Computed values

crystal & symmetry & system & measured & theory & remark & result \\
\hline
N$_6$Zn & P2$_1$/c & +1% biaxial strain in the (001) plane & - & rVV10 & - & strain energy 0.377 meV atom⁻¹; mean biaxial stress (tension positive) 0.405 GPa \\
AsBa$_2$Ge$_2$PRh$_4$ & Amm2 & - & - & BLYP & - & electronic DOS in a window of about ±0.4 eV centered on the Fermi energy 0.496 states/eV per atom \\
CrSb$_2$ & I4/mcm & - & CrSb2 (Pnnm): volume = 22.59 Å³/atom (diffraction) & DFT-PBEsol & - & atomic volume 19.4 Å3/atom \\
AuIrPdTi & I$\bar{4}$m2 & - & - & hybrid DFT (HSE06) & - & electronic DOS in a window of about ±0.2 eV centered on the Fermi energy 0.319 states/eV per atom; mean Fermi speed 6.098 10⁵ m/s \\
Au$_2$CuSbSe$_4$ & I$\bar{4}$2m & at 1 GPa & - & AM05 & - & electronic DOS in a window of about ±0.2 eV centered on the Fermi energy 0.463 states/eV per atom \\
AuO & P4$_2$/mmc & - & - & vdW-DF & - & computed energy band gap 0.00 eV \\
L12 CrPt$_3$ & Pm$\bar{3}$m & - & - & WC & doubtful: it includes the strain energy of another functional's geometry & ΔE$_f$ -0.26 eV atom⁻¹ \\
BeCd$_2$O$_3$ & Imm2 & - & - & DFT (r2SCAN) & - & computed lowest direct bandgap 0.910 eV \\
GeSi2 & C2/m & - & - & DFT-PBEsol & without LO-TO splitting & highest Γ-point phonon frequency 499 cm^-1 \\
CSiW$_2$ & Imm2 & - & - & DFT-PBEsol & without LO-TO splitting & highest Γ-point phonon frequency 520 cm^-1 \\
rock-salt MgSe & Fm$\bar{3}$m & - & MgSe (zinc blende, F-43m): band gap = 4.05 eV (300 K) & MVS & - & computed energy band gap 2.95 eV \\
Ge$_4$MoNi$_2$Si$_4$W & C222 & - & - & hybrid DFT (HSE06) & - & electronic DOS in a window of about ±0.4 eV centered on the Fermi energy 0.401 states/eV per atom \\
NbNi$_4$Rh & F$\bar{4}$3m & - & - & HISS & - & atomic volume 11.7 Å3/atom \\
CuPt$_7$ & Fm$\bar{3}$m & - & - & DFT (LDA) & doubtful: it includes the strain energy of another functional's geometry & ΔE$_f$ -0.04 eV atom⁻¹ \\
HgMg$_3$Se$_4$ & Pm$\bar{3}$m & - & - & PET-OMat-S (machine-learned potential) & - & bulk modulus B$_0$ 59 GPa \\
Au2In2Sb & P-3m1 & -4.5% uniaxial strain along [11-20] & - & DFT-PBEsol & - & wavenumber of the lowest-lying optical phonon at the Brillouin zone centre (negative if imaginary) 50.73 cm^-1 \\
TiTaZn2 & P4/mmm & - & - & HISS & - & atomic volume 15.7 Å3/atom \\
Cd$_3$Mg$_3$Se$_2$Te$_4$ & P3m1 & +0.5% biaxial strain in the (0001) plane & - & GW (G0W0 from r²SCAN) & - & computed energy band gap 2.07 eV \\
Na2WO4 & I-42m & - & - & HSE12 & - & computed energy band gap 6.76 eV \\
Ca$_2$N$_3$V & C2/c & on the lattice of Ca2NbN3 & - & hybrid DFT (HSE06) & without LO-TO splitting & highest Γ-point phonon frequency 778 cm^-1 \\
Cs2YbCl4 & I4/mmm & - & - & DFT (LDA) & - & atomic volume 31.7 Å3/atom \\
B$_2$GaNSb$_2$ & P3m1 & on the lattice of GaB2NAs2 & - & DFT (r2SCAN) & - & computed energy band gap 0.00 eV \\
HfIn$_9$Zr$_2$ & Fmmm & - & - & DFT-PBEsol & - & atomic volume 21.7 Å3/atom \\
SrNa2SiTe4 & I-42m & - & - & DFT-PBEsol & - & atomic volume 32.9 Å3/atom \\
Hf$_4$N$_3$ & I4/mmm & - & - & OFR2 & - & computed energy band gap 0.00 eV \\
AuO$_6$ScSr$_2$ & Fm$\bar{3}$m & - & - & DFT-PBEsol & - & wavenumber of the lowest-lying optical phonon at the Brillouin zone centre (negative if imaginary) -149.3 cm^-1; direction-averaged optical dielectric constant 5.849; directionally averaged long-wavelength refractive index 2.418; birefringence Δn (n$_e$ − n$_o$) 0.000 \\
S$_4$SiSn & I$\bar{4}$ & - & - & DFT-PBEsol & - & Debye temperature (elastic) 223.5 K \\
AgCuF$_6$ & R$\bar{3}$ & +2.4% biaxial strain in the (11-20) plane, other dimensions held & - & r²SCAN+D4 & - & largest atomic spin magnetic moment 1.058 Bohr magnetons; strain energy 4.856 meV atom⁻¹; mean biaxial stress (tension positive) 2.576 GPa \\
AsCo$_3$Mg$_2$ & R$\bar{3}$m & - & - & SevenNet-0 (machine-learned potential) & - & wavenumber of the lowest-lying optical phonon at the Brillouin zone centre (negative if imaginary) 100.9 cm^-1 \\
Au$_2$K$_6$SSe$_3$ & R3 & - & - & DFT (r2SCAN) & - & average electron effective mass 0.44 mₑ \\
C$_4$NbW$_3$ & Amm2 & - & - & PET-MAD-S 1.6 (machine-learned potential) & - & G$_{VRH}$ 209.7 GPa; Young's modulus E in the Hill approximation 510.3 GPa; polycrystalline Poisson's ratio ν (Hill average) 0.217; speed of sound (longitudinal, polycrystalline) 6.595 km s⁻¹; isotropic aggregate V$_S$ 3.966 km s⁻¹; Debye temperature (elastic) 591.2 K \\
Sn9Si & I-4 & - & - & HSE03 & - & electronic DOS in a window of about ±0.4 eV centered on the Fermi energy 0.034 states/eV per atom \\